- LaTi2BiO6 in Pmm2: GGA-PBEsol maximum atom-resolved spin moment 0.142 Bohr magnetons
- TiGeSi2O8 in Immm, No. 71, neutral Si vacancy, cell size N_atoms = 36: r²SCAN (remark: doubtful) maximum atom-resolved spin moment 0.962 Bohr magnetons
- Ag2KSbS4 in I-42m, No. 121, Cd-for-Ag substitution, 1 of 8 replaced: HSE maximum atom-resolved spin moment 0.025 Bohr magnetons
- Cr2ZrN3 in Fmmm, No. 69: HSEsol maximum atom-resolved spin moment 2.409 Bohr magnetons
- LiNa5F6 in P-3m1, No. 164, neutral Na vacancy (site 3 of 3), cell size N_atoms = 36: GGA-PBE maximum atom-resolved spin moment 0.110 Bohr magnetons
- L12 InNi3, neutral interstitial N, cell size N_atoms = 32: GGA-PBE maximum atom-resolved spin moment 0.038 Bohr magnetons
- CrBr2Cl, sheet: HSE maximum atom-resolved spin moment 2.805 Bohr magnetons
- GdRbS2 in R-3m, No. 166: GGA-PBEsol maximum atom-resolved spin moment 6.776 Bohr magnetons
- Li16SBr11Cl4 in P1, No. 1: r2SCAN+D3(BJ) maximum atom-resolved spin moment 0.429 Bohr magnetons
- MnPS3 in C2/m, No. 12, nanosheet, 2L: LDA (remark: not the ground state) maximum atom-resolved spin moment 4.644 Bohr magnetons
- B2 MnPd in Pm-3m, (110) surface, 17.4 Å film: GGA-PBEsol (remark: not the ground state; doubtful: differences from other cells or methods may come from unequal k-meshes, smearings or other settings) maximum atom-resolved spin moment 3.992 Bohr magnetons
- perovskite ScGdO3 (100) surface, film thickness 8.7 Å: GGA-PBE maximum atom-resolved spin moment 6.802 Bohr magnetons
- BiNbLi2O6 in R3, No. 146, Ti-for-Bi substitution, 1 of 4 replaced: r²SCAN maximum atom-resolved spin moment 0.086 Bohr magnetons
- ordered In0.4Ga0.6N in Cm, No. 8, neutral N vacancy (site 2 of 5), cell size N_atoms = 30: r²SCAN maximum atom-resolved spin moment 0.099 Bohr magnetons
- InHF2 in P4/mmm, No. 123, O-for-F substitution, 25% O-doped: GGA-PBE (remark: doubtful) maximum atom-resolved spin moment 0.704 Bohr magnetons
- rhombohedral FeBiO3: WC maximum atom-resolved spin moment 3.503 Bohr magnetons; vs lab value: ordered moment = 4.11 μB (rhombohedrally distorted perovskite, single crystal, for Fe)